vacancy-ordered double perovskite Cs2SnBr6 (Fm-3m) by DFT (PBEsol) -> CBM effective mass 0.34 m_0
LaAgO2 (R-3m), uniaxially strained by +1% along [0001] by DFT-LDA -> E(ε) − E(0) 0.895 meV atom⁻¹, uniaxial stress (tension positive) 1.538 GPa
ZnZrO3 (R3c) by rigid-ion Morse (force field) -> bulk modulus B 180 GPa
Cd2SnSe2Te (I4/mmm) by DFT-LDA -> electronic density of states near the Fermi level (within about 0.2 eV) 0.237 states/eV per atom
LiAgF2 (R-3m), uniaxially strained by -2% along [1-100] by DFT (PBE) -> average strain perpendicular to the loading direction 0.461 %
LiCa2GaO4 (P4/mmm) by MACE-MPA-0 (machine-learned potential) -> frequency of the lowest Γ-point optical mode (negative values denote imaginary frequencies) -152.0 1/cm
Pb2ScTaO6 (P4/mmm) by DFT (PBE) -> volume 14 Å^3/atom
CuO (P42/mmc), +1% uniaxial strain along [110] by DFT (PBE) -> volume 11 Å^3/atom; vs measured: unstrained CuO (C2/c): volume 10.11 Å³/atom (diffraction)
Cr2MoO9 (P4/mmm) by r2SCAN meta-GGA -> electronic density of states near the Fermi level (within about 0.4 eV) 0.467 states/eV per atom, spin polarisation near the Fermi level -1.94 %, maximum spin magnetic moment on a single atom 0.107 Bohr magnetons
AsSbSTe2, sheet by HSEsol -> ionisation energy 5.1 eV
PbO (Fm-3m) by DFT (PBEsol) -> formation enthalpy -1.0 eV/atom; vs measured: PbO (red tetragonal, P4/nmm): formation enthalpy -219.1 kJ/mol, or -1.135 eV/atom
zincblende GaN, at a pressure of 4.5 GPa by DFT (PBEsol) -> volume 12 Å^3/atom; vs measured: GaN (P63mc) at ambient pressure: volume 11.52 Å³/atom (diffraction)
NiCl2, ultrathin sheet by MACE-MPA-0+D3(BJ) (machine-learned potential) -> formation enthalpy -0.7 eV/atom
BaScCoF7 (C2/c) by r2SCAN meta-GGA -> magnetization M 0.3 μB per atom
Ga2InN3 (Immm) by WC -> calculated VBM–CBM gap 0.3 eV
HfZrTiN3 (P-6m2), biaxially strained by +0.5% in the (0001) plane by PET-OMAD-S (machine-learned potential) -> E(ε) − E(0) 0.917 meV atom⁻¹, avg. in-plane stress (+ = tension) 2.700 GPa
CSi9 (Cm), uniaxially strained by -3.6% along [001] by DFT (PBE) -> electronic density of states near the Fermi level (within about 0.2 eV) 0.050 states/eV per atom, E(ε) − E(0) 15.31 meV atom⁻¹, uniaxial stress (tension positive) -7.468 GPa
monoclinic ZrO2 (P2_1/c), biaxially strained by +3% in the (001) plane by PET-OMAD-S (machine-learned potential) -> volume 12 Å^3/atom; vs measured: unstrained ZrO2 (P21/c): volume 11.88 Å³/atom (diffraction)
AgLi7O4 (Cm) by LAK -> CBM effective mass 0.76 m_0
InGaAs2 (P3m1) by HSE06 hybrid DFT -> calculated min. direct gap 0.440 eV; vs measured: Ga0.5In0.5As (alloy, F-43m): band gap 0.75 eV
Pb3Cl5Br (Cmc2_1), at a pressure of 4.5 GPa by r2SCAN meta-GGA -> volume 26 Å^3/atom
Cu3ZnS4 (P3m1) by MACE-MPA-0 (machine-learned potential) -> frequency of the lowest Γ-point optical mode (negative values denote imaginary frequencies) 48.64 1/cm
rutile VO2, uniaxially strained by -1% along [001] by DFT-LDA -> magnetization M 0.2 μB per atom
zincblende InP (F-43m), biaxially strained by -2% in the (001) plane by WC -> CBM effective mass 0.03 m_0; vs measured: unstrained InP (F-43m): electron mass 0.079 m_e
Ga6SbBi5 (Cm), uniaxially strained by -1.5% along [010] by BLYP -> calculated VBM–CBM gap 0.0 eV
MgCdZnSe3 (P3m1) by GW (G0W0@PBEsol) -> calculated VBM–CBM gap 1.8 eV
MgS (P6_3mc), uniaxially strained by -0.5% along [1-100] by MACE-MPA-0 (machine-learned potential) -> volume 23 Å^3/atom; vs measured: unstrained MgS (Fm-3m): volume 17.61 Å³/atom (diffraction)
BaTiO3 (Amm2), under biaxial strain of +3% in the (001) plane, other dimensions fixed by DFT (PBEsol) -> frequency of the lowest Γ-point optical mode (negative values denote imaginary frequencies) -229.7 1/cm, average high-frequency dielectric constant 5.845, isotropically averaged refractive index n(λ → ∞) 2.418; vs measured: unstrained BaTiO3 (P4mm): electronic permittivity 5.8 (square of refractive index); unstrained BaTiO3 (orthorhombic, Amm2): refractive index 2.395 (at 589 nm, least principal value)
YScInN3 (P3m1), uniaxially strained by -3% along [0001] by DFT (PBEsol) -> frequency of the lowest Γ-point optical mode (negative values denote imaginary frequencies) 115.0 1/cm, average high-frequency dielectric constant 9.367, isotropically averaged refractive index n(λ → ∞) 3.061, n_e − n_o -0.119
WO2 (P21/c) by vdW-DF-C09 -> electronic density of states near the Fermi level (within about 0.4 eV) 0.207 states/eV per atom
HfCoSi4 (Amm2), at 4 GPa by DFT (PBE) -> volume 14 Å^3/atom
InAu2Sb3 (Imm2) by DFT (PBE) -> electronic density of states near the Fermi level (within about 0.2 eV) 0.467 states/eV per atom